Calculated properties

LDA run on ordered GaTe0.25S0.75 (Cm), I_S (site 1 of 3), substitution level 1/12 (remark: doubtful: it includes the strain energy of another functional's geometry) finished: substitutional energy = 1.56 eV
HSE06 run on SnGa2Au2 (P6_3/mmc), Al_Ga, substitution level 1/12 (remark: doubtful: it includes the strain energy of another functional's geometry) finished: substitutional energy = -0.29 eV
AM05 run on Ga6PNAs3Sb (Pm) finished: energy relative to the composition-weighted average of Ga6P2As3Sb and Ga6N2As3Sb in their Pmm2 forms = 12.70 meV per atom
BLYP run on CrTi2Zr2N5 (I4/mmm), (110) slab, 6.6 Å thin film finished: computed VBM–CBM gap = 0.00 eV
GGA-PBEsol run on rock-salt indium arsenide (Fm-3m), Si_In, 12.5% Si doping (remark: doubtful: the k-mesh, or the interpolation on it, may be too coarse) finished: electronic density of states near the Fermi level (within about 0.4 eV) = 0.452 states/eV per atom
GGA-PBEsol run on KBr2 (C2/m), (010) slab, 9.8 Å thin film finished: electron affinity χ = 3.99 eV
HSE06 run on ordered Ga0.4Al0.6N (Imm2), Ge_Ga, substitution level 1/10 finished: computed maximum gap around the Fermi energy = 4.231 eV, computed electronic gap between occupied and empty levels = 0.000 eV; vs observed: Ga0.4Al0.6N (alloy, wurtzite, P63mc): band gap 4.72 eV (film, 295 K, optical transmission)
r²SCAN+D3(BJ) run on ordered W0.5Mo0.5S1.5Se0.5 (P-3m1), As_Se, substitution level 1/6 finished: substitutional energy = 1.54 eV
r²SCAN run on SrZn5 (P6/mmm), K substituting for Sr, 1 in 6 finished: a = 5.490 Å, lattice parameter c = 4.200 Å, average distance from the dopant site to its 18 nearest neighbors = 3.386 Å, volumetric strain based on volume per atom = 0.413 %
r²SCAN run on SnZnCuAgTe4 (I-4), In_Sn, substitution level 1/4 finished: a = 6.260 Å, lattice parameter c = 12.37 Å, average distance from the dopant site to its 4 nearest neighbors = 2.810 Å, volumetric strain based on volume per atom = -0.637 %
PBEsol+DMFT run on Ta2VFe (P4/mmm) finished: highest long-lived on-site d-electron moment in the paramagnetic (PM) phase = 0.293 μ_B, instantaneous d-shell moment (maximum over sites) = 1.829 μ_B, mass enhancement m*/m = 1.345
HISS run on InCdTlBr6 (P312), (11-20) slab, 3.5 Å thin film finished: electron affinity χ = 3.07 eV
LDA run on cation-ordered rock-salt lithium orthoniobate, Y_Nb, substitution level 1/4 finished: M_tot per cell = 2 μ_B, largest on-site spin moment = 0.251 μ_B
GGA-PBEsol run on Ca2CuGa3Al4 (P-4m2), neutral Ga vacancy (5-fold site), 30-atom cell finished: electronic density of states near the Fermi level (within about 0.4 eV) = 0.335 states/eV per atom
MACE-MPA-0 (machine-learned potential) run on CuPtSb (Cmce), (110) surface, 9.8 Å film finished: surface energy σ = 0.86 J/m²
HSE06 run on Ni2TaP2, thin (11-20)-oriented layer, thickness ≈ 15 Å, indices referred to the ordered cell, Pt substituted for the outermost Ni finished: E_vac − EF = 5.00 eV
HSE06 run on Ag5Zr3, thin (110)-oriented layer, approximately 7 Å thick, with Zn on the outermost Ag sites finished: E_vac − EF = 3.94 eV
PBEsol+DMFT run on Mn2CoAl (F-43m), Au substituting for Co, 1 in 8 finished: highest long-lived on-site d-electron moment in the paramagnetic (PM) phase = 3.305 μ_B, instantaneous d-shell moment (maximum over sites) = 3.521 μ_B
r²SCAN run on Ga3PtRu2 (Cmmm), (010) slab, 12.7 Å thin film finished: surface energy σ = 1.76 J/m²
HSE06 run on SrCa2Te3 (Immm), (010) surface, 6.4 Å film finished: mean nearest-neighbour distance = 3.179 Å, geometric slab thickness excluding atomic radii = 3.531 Å, minimum interatomic distance = 3.145 Å
r²SCAN-L run on HfSn2SiO8 (I-4m2), neutral Hf vacancy, 48-atom cell, from the pure elements (remark: doubtful: it includes the strain energy of another functional's geometry) finished: defect formation energy = 17.12 eV
vdW-DF2 run on ordered Mg0.75Zn0.25Au (P4/mmm), (110) slab, 6.9 Å thin film (remark: doubtful: it includes the strain energy of another functional's geometry) finished: surface energy σ = 0.45 J/m²
LDA run on BiIn3Te4 (Pmmn) finished: electronic density of states near the Fermi level (within about 0.4 eV) = 0.471 states/eV per atom
HSE06 run on In2Al2BAs5 (R3m), neutral In vacancy (site 2 of 2), 40-atom cell, from the pure elements (remark: doubtful) finished: defect formation energy = 3.04 eV